Simulation summary

compound, space group, lab value, theory, volume [Å³ per atom]
BiSbBr6, C2, -, PET-MAD-S 1.6+D3(BJ) (machine-learned potential), 34
B₂AlAsSb₂, #156, -, DFT (PBEsol), 20
SiGeC2, Cm, -, DFT (PBEsol), 11
tetragonal perovskite barium titanium oxide, -, volume 12.85 Å³/atom (diffraction), r2SCAN+rVV10, 13